Computed values

[a Pourbaix diagram (r2SCAN+rVV10, with tabulated energies of ions and oxides)] Cu4Te2SeCl (I-42m), pH: 0: Gibbs free energy relative to the stable Pourbaix phases at 0 V and pH 0 = 0.17 eV/atom, proportion of atoms other than O and H forming aqueous or gaseous species at 0 V and pH 0 = 12 %, Pilling–Bedworth ratio for the O-containing solids formed at pH 0 and 0 V = 0.0